In experiments on ZnSnAs2 (I-42d), the band gap is 0.7 eV (polycrystal, thermal gap from Arrhenius slope of high-temperature conductivity).
Q: What does G0W0@r2SCAN give for chalcopyrite ZnSnAs2 (structure relaxed with r2SCAN+rVV10)?
A: The calculated smallest valence-to-conduction band separation at the same k-point is 0.68 eV.